PBEsol predicts that Ta3NbSi4C8 (P3m1, trigonal) has a density of states within about 0.4 eV of the Fermi level of 0.240 states/eV per atom.
PBEsol predicts that a (0001) film of CaMg2Sb2 (about 8 Å thick, with Pb for the outermost Mg) has an electron affinity of 3.20 eV.
vdW-DF-cx gives the (100) surface of LaAuAl3 (I4mm, tetragonal) (4.4 Å thick film) a work function of 3.84 eV.
EAM (force field) predicts that CoNiCu (C2/m, monoclinic) has a lowest optical phonon at the zone centre (negative if imaginary) of 108.5 cm⁻¹.
LDA predicts that CsHgSbSe3 (Cmc21, orthorhombic) has a lattice constant a of 4.219 Å, a lattice constant b of 15.24 Å, a lattice constant c of 11.10 Å, a density of 6.439 g/cm³, a mean distance to the nearest neighbour of 2.776 Å and a mean distance from Se to its 3 nearest neighbours of 2.764 Å.
PBE predicts that the (100) surface of W3GeSi5 (Fmm2, orthorhombic) (4.6 Å thick film) has a calculated band gap of 0.00 eV.
PBE gives Ga substituting for Si in SrAl2Si2 (P-3m1) (1 in 12) a density of states within about 0.4 eV of the Fermi level of 0.177 states/eV per atom.
PBEsol predicts that the (010) surface of CdTaVO6 (Cm, monoclinic) (5.5 Å thick film) has an ionization energy of 7.28 eV.
LDA predicts that the (11-20) surface of InN (5.2 Å thick film) has a surface energy of 1.68 J/m2.
PBE+D3(BJ) gives a sheet of Sb2Se3 (Pnma) (2 layers) an electron affinity of 4.21 eV. When Sb2Se3 (Pnma) is measured, the electron affinity is 4.15 eV.
PBEsol predicts that the (11-20) surface of Hf2Zr2CN3 (P-3m1, trigonal) (7.9 Å thick film) has a work function of 3.71 eV.
r2SCAN+D3(BJ) gives Sb_S in NbWS2Se2 (P-6m2, hexagonal) (1-in-8 replacement) a substitution energy of 2.67 eV.
PBEsol gives a sheet of ZrSnS4 (P2/m, monoclinic) (N = 2 layers) an electron affinity of 6.40 eV.
r²SCAN predicts that neutral Ge_Si (next to 5 Ge, 2 Mo and 3 W) in WMoGe2Si2 (Cm, monoclinic) (vs. pure elements, 36 atoms/cell) (remark: doubtful: it includes the strain energy of another functional's geometry) has a formation energy of 0.52 eV.
r²SCAN predicts that the (001) surface of PdNiGeSi (P21, monoclinic) (11.1 Å thick film) has a surface energy of 0.99 J/m2.
PET-OMat-S (machine-learned potential) gives B2 RuAl (Pm-3m, cubic) a formation energy of -0.63 eV/atom. In the lab, RuAl (Pm-3m) shows a formation enthalpy of -124 kJ/mol, or -0.643 eV per atom (give or take 0.017, by direct synthesis calorimetry).
HSE06@PBE predicts that a sheet of tetragonal BiOCl (N = 2 layers) has a calculated band gap of 3.67 eV. Experiment gives bulk BiOCl (matlockite (PbFCl type), P4/nmm) a band gap of 3.46 eV (single crystal, indirect).
LAK predicts that HfTaTiRuO8 (P-1, triclinic) has a largest spin moment on one atom of 0.859 μB.
PBE predicts that a (001) film of Co (about 14 Å thick, with nickel in place of the outermost cobalt) has a work function of 4.79 eV.
PBE gives TaWS4 (Cm, monoclinic) a density of states within about 0.4 eV of the Fermi level of 0.317 states/eV per atom.
LDA predicts that chalcopyrite CuInS2 (remark: doubtful: it includes the strain energy of another functional's geometry) has a formation energy of -0.59 eV/atom. In the lab, it shows a formation enthalpy of -222 kJ/mol (give or take 0.034, from 902 to 1,110 K, by Knudsen-cell mass spectrometry).
PBEsol+D3 predicts that Sn_Bi (next to 6 Se) in Bi2Sb2Se3Te3 (Cm, monoclinic) (1-in-6 replacement) (remark: doubtful: it includes the strain energy of another functional's geometry) has a substitution energy of 0.05 eV.
r²SCAN predicts that the (10-10) surface of delafossite PdCoO2 (5.0 Å thick film) has a density of states within about 0.2 eV of the Fermi level of 0.553 states/eV per atom.
PET-OMat-S (machine-learned potential) predicts that Na2LiS3 (Amm2) (remark: doubtful: the cell and its end members may not have kept one structure) has an energy of mixing from NaS and LiS in the P-62m structure of 37.70 meV/atom.
rev-vdW-DF2 predicts that a sheet of PbSiAsSb (R3m, rhombohedral) (N = 2 layers) (remark: doubtful) has a work function of 4.94 eV.
r2SCAN+rVV10 predicts that the (11-20) surface of NiCu2Al4 (R3m, rhombohedral) (4.1 Å thick film) (remark: doubtful) has a density of states within about 0.2 eV of the Fermi level of 0.684 states/eV per atom.
PBE gives Zn_Al (4-fold site) in θ-Al2O3 (C2/m, monoclinic) (1-in-16 replacement) a net spin moment of the cell of 1 μB and a largest spin moment on one atom of 0.144 μB.
PBEsol gives Ta2AsP (Imm2, orthorhombic) a volume of 16.3 Å³/atom.
PW91 gives the (100) surface of Pt2Ge3 (Pnma, orthorhombic) (8.2 Å thick film) (remark: doubtful: it includes the strain energy of another functional's geometry) a surface energy of 1.53 J/m2.
PBEsol predicts that neutral Al_Cu in Cu2GaAlO4 (P-3m1, trigonal) (32-atom supercell at -1.2% (0001) epitaxial strain) has a calculated widest gap near the Fermi level of 0.730 eV and a calculated gap between filled and empty levels of 0.068 eV. As measured, undoped CuAl0.5Ga0.5O2 (alloy, R-3m) has a band gap of 2.84 eV (optical absorption).
PBEsol+U gives the (001) surface of ZnSn2O5 (Cmcm) (15.6 Å film) (remark: doubtful: it includes the strain energy of another functional's geometry) a surface energy of 1.73 J/m2.
SCAN gives Zr_Sr in SrAl4 (I4/mmm, tetragonal) (1-in-5 replacement) a density of states within about 0.4 eV of the Fermi level of 0.402 states/eV per atom.